1. V6PtPd intermetallic in Pm-3: PBEsol bulk modulus 228 GPa
2. ZnMg3Ge2O8 in R-3m: rigid-ion Morse (force field) frequency of the lowest Γ-point optical mode (negative values denote imaginary frequencies) 165.6 1/cm
3. Co3O4 in Fd-3m: PBE (remark: doubtful) V/N 9 Å³ per atom [experiment: volume = 9.43 Å³/atom (296 K, diffraction)]
4. KLaHf2Se6 in P4/mmm: PBE unit-cell edge length a 5.214 Å, unit cell dimension c 10.38 Å, density ρ 5.939 g/cm3, mean distance to the closest neighbouring atom 2.802 Å, shortest La–neighbor distance in the first coordination shell 3.425 Å, distance from lanthanum to the furthest atom in its first coordination sphere 3.687 Å
5. YLiNCl in R3m: PBE+D3(BJ) density ρ 3.798 g/cm3, mean distance to the closest neighbouring atom 2.378 Å, unit-cell edge length a 3.518 Å, unit cell dimension c 17.78 Å, average of the 3 shortest interatomic distances from the Y site 2.236 Å
6. HfZr3N4 (hafnium zirconium nitride) in P4/mmm, -2.4% biaxial strain in the (001) plane: RPBE D(E_F) 0.298 states/eV per atom
7. AlV4C3 MAX phase in P6_3/mmc, +4.5% biaxial strain in the (0001) plane: PBE D(E) averaged from about 0.4 eV below to about 0.4 eV above E_F 0.577 states/eV per atom, strain energy per atom 56.63 meV atom⁻¹, average in-plane normal stress (+ tensile, − compressive) 18.04 GPa
8. IrNiSi2 in Pmm2, -1% biaxial strain in the (001) plane: r²SCAN calculated band-gap energy 0.0 eV
9. barium titanium oxide in C222_1, +2.4% biaxial strain in the (001) plane: PBEsol unit-cell edge length a 5.846 Å, b lattice parameter 10.09 Å, unit cell dimension c 13.76 Å, density ρ 5.726 g/cm3, mean distance to the closest neighbouring atom 2.074 Å, shortest Ba–neighbor distance in the first coordination shell 2.762 Å [experiment: unstrained BaTiO3 (P4mm): density = 6.017 g/cm³]
10. PbCd4Se5 in I4/mmm, at 3 GPa: optB88-vdW (remark: doubtful) D(E) averaged from about 0.2 eV below to about 0.2 eV above E_F 0.108 states/eV per atom
11. rock-salt germanium monoselenide in Fm-3m: SevenNet-0 (machine-learned potential) formation energy per atom -0.2 eV/atom [experiment: GeSe (Pnma): formation enthalpy = -50.3 kJ/mol (298.15 K)]
12. Zr4TiO10 in R-3m: r²SCAN directionally averaged hole effective mass (harmonic mean) 0.874 m_e
13. AlB2N3 in R32, at 1 GPa: r2SCAN+rVV10 directionally averaged hole effective mass (harmonic mean) 0.886 m_e
14. SnSi2O6 in C2: PBE V/N 15 Å³ per atom
15. Ga7AlP8 (gallium aluminum phosphide) in P-4m2, -2.4% biaxial strain in the (001) plane: PBEsol unit-cell edge length a 3.758 Å, unit cell dimension c 22.23 Å, density ρ 4.037 g/cm3, mean distance to the closest neighbouring atom 2.336 Å, shortest Ga–neighbor distance in the first coordination shell 2.335 Å, distance from gallium to the furthest atom in its first coordination sphere 2.338 Å
16. HfNbC2 (hafnium niobium carbide) in P-6m2: PBE formation energy per atom -0.2 eV/atom
17. CuAu-ordered Ga2AsP: r2SCAN+D3(BJ) V/N 21 Å³ per atom
18. AgCu2Al intermetallic in Fm-3m: EAM (force field) c11 86.26 GPa, c12 110.1 GPa, c44 49.46 GPa
19. Ni4GeSi3 in R3: r²SCAN (remark: doubtful: it includes the strain energy of another functional's geometry) formation energy per atom -0.3 eV/atom
20. Mn2Ni4AuSi (manganese nickel gold silicide) in R-3m: SevenNet-l3i5 (machine-learned potential) Voigt–Reuss–Hill shear modulus 23.73 GPa, VRH Young's modulus 67.60 GPa, c11 224.6 GPa, c12 122.4 GPa, c13 100.9 GPa, c33 240.3 GPa
21. paraelectric LN: r²SCAN calculated band-gap energy 2.9 eV [experiment: LiNbO3 (R3c): optical gap = 3.81 eV (powder, direct allowed Tauc fit, UV-Visible Tauc plot)]
22. Ga3AlAs4 in Amm2, at 4 GPa: PBE V/N 23 Å³ per atom
23. InGaS2 (indium gallium sulfide) in I222: PET-MAD-S 1.6 (machine-learned potential) frequency of the lowest Γ-point optical mode (negative values denote imaginary frequencies) -54.21 1/cm
24. Ge3C in C2/m: PET-MAD-S 1.6 (machine-learned potential) frequency of the lowest Γ-point optical mode (negative values denote imaginary frequencies) 47.85 1/cm
25. MnFe2Co intermetallic in Pmmm, -2.25% uniaxial strain along [100], other dimensions held: MEAM (force field) strain energy per atom 4.426 meV atom⁻¹, uniaxial normal stress (compression negative) -5.585 GPa
26. MnFe2Ni3 in Pmmm, -2.4% biaxial strain in the (100) plane: PBEsol V/N 10 Å³ per atom
27. Pb2HfRuO6 (lead hafnium ruthenium oxide) in P4mm: RPBE (remark: doubtful: it includes the strain energy of another functional's geometry) formation energy per atom -1.7 eV/atom
28. rhombohedral KNbO3 in R3m, at 6 GPa: PW91 frequency of the lowest Γ-point optical mode (negative values denote imaginary frequencies) 163.0 1/cm
29. rock-salt zinc(II) oxide in Fm-3m, -1.6% biaxial strain in the (001) plane: PBEsol density ρ 7.010 g/cm3, mean distance to the closest neighbouring atom 2.103 Å, shortest O–neighbor distance in the first coordination shell 2.103 Å, distance from oxygen to the furthest atom in its first coordination sphere 2.180 Å, ε_zz (z normal to the (001) plane) 1.998 % [experiment: unstrained ZnO (rock salt, Fm-3m): density = 6.91 g/cm³]
30. 4H-Au in P63/mmc, -0.75% uniaxial strain along [0001]: EAM (force field) V/N 17 Å³ per atom [experiment: unstrained Au (Fm-3m): volume = 16.96 Å³/atom (diffraction)]
31. cuprite dicopper oxide, +3% uniaxial strain along [111], other dimensions held: PBEsol strain energy per atom 4.321 meV atom⁻¹, uniaxial normal stress (compression negative) 3.905 GPa
32. rhombohedral AlBiO3, +2% biaxial strain in the (0001) plane, other dimensions held: r²SCAN strain energy per atom 10.84 meV atom⁻¹, average in-plane normal stress (+ tensile, − compressive) 7.984 GPa